First-principles data

EV93 run on MgHgZn₂S₄ (magnesium mercury zinc sulfide) [I4̄2m] finished: calculated VBM–CBM gap = 2.2 eV
LDA run on ScCu₂GaO₄ (scandium copper gallium oxide) [P3̄m1] finished: calculated VBM–CBM gap = 1.0 eV
BEEF-vdW run on MgBePb₂As₄ (magnesium beryllium lead arsenide) [I4̄] finished: calculated VBM–CBM gap = 0.0 eV
SCAN run on L12 Ni₃Pt, +2% biaxial strain in the (110) plane, other dimensions held finished: calculated VBM–CBM gap = 0.0 eV
HSE06 run on Cs₂AgCl (cesium silver chloride) [R3m] finished: calculated VBM–CBM gap = 1.7 eV
N12-SX run on SiC2As4 [Pn-3m] finished: calculated VBM–CBM gap = 0.0 eV
r2SCAN+SOC run on Ge₂PbSi₅ [R3m] finished: calculated VBM–CBM gap = 0.0 eV
LC-ωPBE run on Mo₂SSe₂Te [R3m], -1.2% biaxial strain in the (0001) plane finished: calculated VBM–CBM gap = 4.5 eV
HSE06 run on ordered Ga₀.₂₅Al₀.₇₅N [P4̄m2], -3.6% biaxial strain in the (001) plane finished: calculated VBM–CBM gap = 4.2 eV [experiment: Ga0.25Al0.75N (alloy, wurtzite, P63mc): band gap 5.25 eV (film, 300 K, deep-UV photoluminescence)]
rev-vdW-DF2 run on BiPTe [C2/m], at 1 GPa (remark: doubtful) finished: calculated VBM–CBM gap = 0.0 eV
HSE06@PBE run on vacancy-ordered double perovskite Cs2TeBr6 [Fm-3m] finished: calculated VBM–CBM gap = 2.7 eV [experiment: optical gap 2.2 eV (optical)]
PBE0-1/3 run on InAl3AsSb3 [Cm], at 1 GPa finished: calculated VBM–CBM gap = 2.1 eV
HISS run on Ti₅TaN₆ (titanium tantalum nitride) [P3̄m1] finished: calculated VBM–CBM gap = 0.0 eV
HISS run on YSc₄GaN₆ (yttrium scandium gallium nitride) [Pmmm] finished: calculated VBM–CBM gap = 1.9 eV
HSE06 run on RhPdZnGe (rhodium palladium zinc germanide) [P4mm] finished: calculated VBM–CBM gap = 0.0 eV
r2SCAN run on KCu₂VO₄ (potassium copper vanadium oxide) [I4̄2m] finished: calculated VBM–CBM gap = 0.6 eV
HISS+SOC run on Mo₂ReSSe₅ [Cm], -2.4% biaxial strain in the (001) plane, other dimensions held finished: calculated VBM–CBM gap = 0.0 eV
r2SCAN+D4 run on InGa2AlAs4 [Amm2], -2% uniaxial strain along [100] finished: calculated VBM–CBM gap = 0.8 eV
r2SCAN0 run on GaAl2N3 [P3m1], at 1.5 GPa finished: calculated VBM–CBM gap = 5.4 eV [experiment: GaAl2N3 (alloy, P63mc): band gap 4.87 eV (film, optical transmittance and reflectance)]
TASK run on Zn2SSe [Pmc21] finished: calculated VBM–CBM gap = 3.3 eV
GW (G0W0@r2SCAN) run on BGaP₂ [R3m], +3% biaxial strain in the (0001) plane, other dimensions held finished: calculated VBM–CBM gap = 1.6 eV
r2SCAN run on Ba-Hf-Bi compound BaHfBi₂ [R3̄m] finished: calculated VBM–CBM gap = 0.0 eV
CAM-B3LYP run on Cl₂F₄GaTl [C2/m] finished: calculated VBM–CBM gap = 5.5 eV
PBEsol+SOC run on zinc blende AlAs, +1.5% shear strain between [001] and [110] finished: calculated VBM–CBM gap = 1.2 eV [experiment: unstrained AlAs (zinc blende, F-43m): band gap 2.1 eV (photoresponse of surface barrier contact)]
CAM-B3LYP run on ordered Sr₀.₅Ca₀.₅S₃ [P4̄] finished: calculated VBM–CBM gap = 5.6 eV
r2SCAN run on SrPb5S6 [C2/m], at 1.5 GPa finished: calculated VBM–CBM gap = 1.3 eV
TPSSh run on PbZnS₂ (lead zinc sulfide) [Pmn2₁], on the lattice of HgZnS2 (remark: doubtful: a control may not isolate what it is meant to, or may not be quite as described) finished: calculated VBM–CBM gap = 1.5 eV
HSE06 run on beta-As₂Co₂O₇ [C2/m], at 15 GPa (remark: doubtful: the cells may be in different spin or electronic states, so their differences needn't come from the stated change) finished: calculated VBM–CBM gap = 3.7 eV
HSE06 run on Al₆WO₁₂ (aluminum tungsten oxide) [R3̄] finished: calculated VBM–CBM gap = 4.6 eV
HISS+SOC run on ordered W₀.₂₅Mo₀.₇₅N [P3m1] (remark: doubtful: the cell isn't fully relaxed) finished: calculated VBM–CBM gap = 0.0 eV
HSE06+D3(BJ) run on NS2O [P-1] finished: calculated VBM–CBM gap = 2.9 eV
HSEsol run on HfMoS₃Te [P3m1], +0.8% biaxial strain in the (0001) plane finished: calculated VBM–CBM gap = 0.0 eV